PET-MAD-S 1.6 (machine-learned potential) gives NaCl-type TlI a volume of 43.6 Å^3/atom. Experimentally, TlI (Pm-3m) has a volume of 36.99 Å³/atom (diffraction).
revPBE predicts that ZnCaF4 (P4/mmm, #123) has a volume of 12.7 Å^3/atom. Experimentally, ZnCaF4 (I41/a) has a volume of 13.00 Å³/atom (diffraction).